Calculated properties

Within hybrid DFT (HSE06), SnCd$_2$SiP$_4$ [I$\bar{4}$] is found to have a calculated min. direct gap of 1.98 eV.
Within DFT (r2SCAN), Ho$_2$C$_2$Te [C2/m] (temperature: 300, grain: 20) is found to have a four-phonon scattering rate of heat-carrying phonons normalized to their total rate at 300 K (Boltzmann equation, r2SCAN functional) of 13.9 % and a κ-weighted median phonon MFP (r2SCAN, BTE, 300 K) of 22.2 nm.
Within DFT (r2SCAN), Ru$_4$U$_2$Y$_3$ [I4/mmm] is found to have an average volume per atom of 19.7 A^3/atom.
AlInSb$_2$ [P$\bar{4}$m2] (temperature: 600, carriers: electrons, doping: 19) was studied in r2SCAN's bands with HSE06's correction to the gap (with spin-orbit coupling), where its calculated SOC-corrected band gap equals 1.05 eV.
La5IrSe4 [I4/mmm] was studied in DFT (r2SCAN), where its bulk modulus B equals 70 GPa.
Within DFT (r2SCAN), the (301) surface of Nb2C [Pnma] is found to have a specific surface energy of 2.86 J m⁻².
Within DD-r2SCANH with spin-orbit coupling, Cd$_2$CaSe$_2$S [Cmc2$_1$] is found to have a calculated E$_{gap}$ of 3.19 eV.
Within DFT (r2SCAN), Fe$_9$Hf$_2$Th [R$\bar{3}$m] is found to have a largest local moment of 2.62 μB, a net magnetization of 1.21 T, an abs(P(E$_F$)) of 27 % and a magnetic energy difference ΔE = E$_{other}$ − E$_{FM}$ (lowest-energy other order) of 97 meV per magnetic atom.
Ti2ON2 [P1] was studied in DFT (r2SCAN), where its r2SCAN high-frequency relative permittivity equals 9.98.
Hg$_2$Ni$_2$Tm$_3$ [Cmmm] was studied in r2SCAN+rVV10, with independent particles, where its extinction coefficient k of the film at 365 nm equals 2.57 and its refractive index n of the film at 365 nm equals 2.08.
Within hybrid DFT (HSE06), SbSiTe3 [R-3] is found to have a calculated E$_{gap}$ of 1.15 eV. When SbSiTe3 (R-3) is measured, the band gap is 0.6 eV (powder, optical absorption edge).
Within Eliashberg theory (on r2SCAN's linear response, with PBEsol's spin-orbit correction), Nb3W2Mo4 [P-3m1] is found to have a Sommerfeld coefficient γ (r2SCAN, SOC-corrected where applicable) of 11.75 mJ/(mol K²), a r2SCAN superconducting critical temperature from the anisotropic Eliashberg equations with any spin–orbit coupling (SOC) correction applied of 0.0 K, a total EPC strength of 0.24, an isotropic Eliashberg T$_c$ of 0.0 K, a product λ⟨ω²⟩ of EPC constant and mean square phonon frequency in r2SCAN, with any SOC correction of 134 meV² and an ω$_{log}$ (r2SCAN, with any SOC correction) of 21.4 meV.
Within r2SCAN+rVV10, the (112) surface of La2Sn3Bi3 [Pmmm] is found to have a specific surface energy of 0.59 J m⁻².
ThSrBr$_6$ [Pmma] was studied in r2SCAN+rVV10, where its ΔH$_f$ equals -2.11 eV per atom.
Mg$_2$LaP$_2$ [P$\bar{3}$m1] was studied in DFT-PBEsol, where its theoretical density equals 3.81 g/cm3, its energy relative to the most stable decomposition products equals -49 meV/atom and its total DOS at the Fermi energy equals 0.34 per eV per atom.
Li2SiS3 [Cmc21] was studied in r2SCAN+rVV10, where its maximum directional lattice thermal conductivity at 300 K from the Boltzmann transport equation with r2SCAN equals 7.04 W/(m K).
weberite-type Na$_2$Te$_2$O$_7$ was studied in r2SCANh, where its calculated min. direct gap equals 2.60 eV, its theoretical density equals 5.07 g/cm3 and its energy relative to the most stable decomposition products equals -52 meV/atom.
Sn$_2$CuCoZr$_2$ [I$\bar{4}$2d] was studied in DFT (r2SCAN), where its bulk modulus B equals 126 GPa.
Within Boltzmann transport at a constant relaxation time (r2SCAN's bands fitted to HSE06's, with spin-orbit coupling), PbSb$_2$Te$_4$ [R$\bar{3}$m] (temperature: 900, bands: hse06, doping: 20) is found to have a thermopower at 900 K for hole doping of 10²⁰ cm⁻³ within the constant scattering time approximation of 218 μV/K, a transport effective mass of holes for p = 10²⁰ cm⁻³ at 900 K of 0.26 m_0, a complexity factor (p-type, 10²⁰ carriers/cm³, 900 K) of 6.1, a p-type PF_max (900 K, τ = 10 fs) of 68.9 μW/(cm K²), a best-axis power factor S²σ at optimal hole doping at 900 K for a relaxation time of 10 fs of 101.4 μW/(cm K²) and a ratio of the maximum p-type power factor along the best axis to the worst-axis power factor at the same carrier concentration and 900 K of 1.8.
Ba3Lu4O9 [R32] was studied in r2SCAN with the gap of HSE06, with independent particles, where its largest principal refractive index in the long-wavelength limit equals 1.98 and its Wemple–DiDomenico oscillator energy equals 9.4 eV.
Zn$_6$Au$_4$Sr [P$\bar{6}$m2] was studied in DFT (r2SCAN), where its theoretical density equals 10.52 g/cm3, its energy relative to the most stable decomposition products equals 18 meV/atom, its atomization energy per atom equals 2.57 eV per atom and its total DOS at the Fermi energy equals 0.40 per eV per atom.
Within DFT (r2SCAN), the CsCl-type ZnMn(210) surface is found to have an E$_{vac}$ − E$_F$ of 4.20 eV.
MgTa2S4 [P-3m1] was studied in r2SCAN+rVV10, where its average volume per atom equals 17.5 A^3/atom.
Within DFT (r2SCAN), Ag$_2$Zr$_4$O [Fd$\bar{3}$m] is found to have a largest local moment of 0.19 μB, a net magnetization of 0.15 T, an abs(P(E$_F$)) of 31 % and a magnetic energy difference ΔE = E$_{other}$ − E$_{FM}$ (lowest-energy other order) of 5 meV per magnetic atom.
Within DFT (r2SCAN), Zn$_3$SeS$_2$ [Cc] is found to have a 1/α at 30.4 nm (TDDFT) of 43.8 nm, a 1/α at 58.4 nm (TDDFT) of 15.8 nm, a 30.4 nm reflectivity calculated with time-dependent DFT of 0.28 % and a 58.4 nm reflectivity calculated with time-dependent DFT of 6.6 %.
Within DFT (r2SCAN), Zn$_3$Tm [Pnma] is found to have an average volume per atom of 17.4 A^3/atom.
the RuY$_3$Ge$_2$(101) surface [Pnma] was studied in DFT (r2SCAN), where its E$_{vac}$ − E$_F$ equals 2.96 eV.
Sn$_2$Mg$_5$ [P4$_2$/mnm] was studied in r2SCAN+rVV10, with independent particles, where its extinction coefficient k of the film at 193 nm equals 1.78 and its refractive index n of the film at 193 nm equals 0.31.
Within AMSET without the carriers' screening of phonons (r2SCAN's bands fitted to HSE06's, with spin-orbit coupling), InBi$_3$S$_6$ [R3m] is found to have a μ$_p$ at 900 K from AMSET of 3 cm²/(V s), a peak thermoelectric power factor (PF) for holes calculated with AMSET at 900 K of 4.5 μW/(cm K²), a Seebeck coefficient calculated with AMSET at 900 K and a hole concentration of 10¹⁹ cm⁻³ of 420 μV/K, a peak p-type ZT at 900 K with an assumed lattice thermal conductivity of 0.26, a hole drift mobility along the second-best axis at T = 900 K from AMSET of 3 cm²/(V s) and an inverse hole lifetime due to polar phonons in the impurity-free crystal at 900 K of 394.8 per ps.
rhombohedral aluminium carbide was studied in r2SCAN with the gap of HSE06, with independent particles, where its extinction coefficient k of the film at 248 nm equals 0.71 and its refractive index n of the film at 248 nm equals 3.81.
Within DFT (r2SCAN), Ti$_2$Pb$_2$K$_2$O$_7$ [P$\bar{3}$] is found to have an average volume per atom of 18.8 A^3/atom.
Zr3W3N [Fd-3m] was studied in DFT (r2SCAN), where its ΔH$_f$ equals -0.59 eV per atom.